1. TaMoN2 (P-6m2), on the lattice of TaNbN2: PBE calculated VBM–CBM gap 0.00 eV
2. In2BP3 (P3m1, No. 156): PBE calculated VBM–CBM gap 0.00 eV
3. ScFeO2Cl2, sheet: PBE (remark: not the ground state) calculated VBM–CBM gap 0.20 eV
4. AlBi2TiO6 (R-3, No. 148): PBEsol calculated VBM–CBM gap 0.00 eV
5. Hf3Si5C4Ge4 (Pm, No. 6): PBE calculated VBM–CBM gap 0.00 eV
6. Al4PbSrTe8 (P422, No. 89): PBE calculated VBM–CBM gap 1.47 eV
7. PtCuAl (P3m1): r2SCAN calculated VBM–CBM gap 0.00 eV
8. Co5Pd (P-6m2, No. 187): PBEsol calculated VBM–CBM gap 0.00 eV
9. IrPt3Ge2Si2 (Pm, No. 6), under biaxial strain of +3% in the (010) plane: SCAN calculated VBM–CBM gap 0.00 eV
10. Al3B3N4P2 (P3m1, No. 156): TPSS calculated VBM–CBM gap 0.00 eV
11. ordered GaTe0.25Se0.25S0.5 (P3m1, No. 156), uniaxial [1-100] strain of +2%, laterally clamped: PBE+D3(BJ) calculated VBM–CBM gap 0.00 eV
12. MgBaOS (R3m, No. 160), with the lattice vectors of SrMgOS: HSE06@PBE calculated VBM–CBM gap 3.21 eV
13. fluorite magnesium fluoride (Fm-3m, No. 225), -2% strain applied along the [110] axis: PBE0@PBE calculated VBM–CBM gap 9.17 eV; vs measured: unstrained MgF2 (P42/mnm): band gap 12.4 eV (reflectance)
14. VTaO5 (P2_1/m, No. 11), -2% strain applied along the [100] axis: r2SCAN calculated VBM–CBM gap 1.81 eV
15. Ga4ZnNi (C2/m, No. 12): PBEsol calculated VBM–CBM gap 0.00 eV
16. tetragonal zirconium oxysulfide (P4/nmm, No. 129), +2% strain applied along the [110] axis: r2SCAN calculated VBM–CBM gap 1.24 eV
17. ordered Mg0.5Zn0.5O (P3m1, No. 156): PBEsol calculated VBM–CBM gap 1.73 eV; vs measured: Mg0.5Zn0.5O (alloy): band gap 4.5 eV (film, metastable solid solution)
18. CdHg3Te4 (P-4m2), +4.5% shear strain between [100] and [001]: HSE06 (remark: doubtful: the step to a band edge, which was taken from another method's bands, may not hold here) calculated VBM–CBM gap 0.22 eV
19. ordered InGa0.5Al0.5S3 (P-6m2, No. 187), at 0.5 GPa: GW (G0W0@PBE) calculated VBM–CBM gap 0.95 eV
20. wurtzite AlSb (P63mc), started as Cmc21: PBE calculated VBM–CBM gap 0.94 eV; vs measured: AlSb (sphalerite, F-43m): band gap 1.58 eV (300 K, indirect)
21. WTaZrC3 (P-3m1, No. 164), -0.8% strain applied along the [1-100] axis: PBEsol calculated VBM–CBM gap 0.00 eV
22. ordered AlTe0.25Se0.5S0.25, sheet: HSE06 calculated VBM–CBM gap 2.31 eV
23. NiO (R-3m), +2.4% uniaxial strain along [0001], other dimensions held: LDA calculated VBM–CBM gap 0.36 eV; vs measured: unstrained NiO (R-3m): band gap 4.0 eV (powder, O K-edge x-ray emission and absorption)
24. SnC3O8 (C2, No. 5): HSE06@PBE calculated VBM–CBM gap 4.84 eV